Q: What does PBEsol give for HfAu2 [I4/mmm]?
A: The density of states within about 0.2 eV of the Fermi level is 0.484 states/eV per atom and the mean Fermi velocity is 3.008 10⁵ m/s.

Q: What does GW (G0W0@HSE06) give for Ag2InF5 [Cmcm] (+1% isotropic strain within the (010) plane)?
A: The calculated band gap is 4.65 eV.

Measurements on Sc2Si2O7 (C2/m) find a volume of 11.47 Å³/atom (diffraction).
Q: What does MACE-MPA-0 (machine-learned potential) give for thortveitite-type Sc2Si2O7?
A: The volume is 11.9 Å³ per atom.

Task: estimate the r²SCAN result for Rh3Ni7 [C2/m] (remark: doubtful: it includes the strain energy of another functional's geometry).
Answer: formation energy 0.02 eV per atom

Q: What does N12 give for Hf2Zr2Al3 [P6/mmm] (-1% isotropic strain within the (0001) plane)?
A: The volume is 18.9 Å³ per atom.

Task: estimate the r²SCAN result for Cd3Ni4Si [P4/mmm] (9 GPa).
Answer: volume 13.0 Å³ per atom

In the lab, unstrained SnTe (Fm-3m) shows a volume of 31.55 Å³/atom (diffraction).
Task: estimate the HSE12 result for rock-salt SnTe [Fm-3m] (uniaxial [001] strain of -1.6%).
Answer: volume 31.5 Å³ per atom

Q: What does GAM give for Sc2InP [R-3m]?
A: The calculated band gap is 0.00 eV.

Q: What does LDA give for NiTa2Ge2 [C2/m]?
A: The density of states within about 0.2 eV of the Fermi level is 0.260 states/eV per atom.

Q: What does HSE06+D3 give for Au2Bi2O2SSe [P4mm] (constrained to the Ag2Bi2O2SSe lattice)?
A: The calculated smallest direct gap is 1.050 eV.

Task: estimate the PET-OMAD-S (machine-learned potential) result for SnZnSeTe [R3m] (remark: doubtful: it includes the strain energy of another functional's geometry).
Answer: formation energy -0.28 eV per atom

Q: What does PET-OMat-S (machine-learned potential) give for LuSeO3F [P-1] (remark: doubtful)?
A: The volume is 16.1 Å³ per atom.

As measured, unstrained CoNi3 (Fm-3m) has a saturation moment per atom of 0.9 μB (extrapolated to 0 K and infinite field, magnetic induction).
Q: What does HSE06 give for CoNi3 [I4/mmm] (constrained to the PtNi3 lattice) (remark: doubtful: the cell isn't fully relaxed)?
A: The magnetic moment is 1.21 μB per atom.

Task: estimate the r²SCAN result for MnFe14Al [Cmmm].
Answer: density of states within about 0.4 eV of the Fermi level 0.728 states/eV per atom, spin polarisation near the Fermi level -13.81 % and largest spin moment on one atom 2.588 μB

Task: estimate the SevenNet-0 (machine-learned potential) result for Pt5AgSe [P4/mmm].
Answer: formation energy 0.06 eV per atom

Task: estimate the r²SCAN result for Ag5Ni3 [Amm2].
Answer: magnetic moment 0.20 μB per atom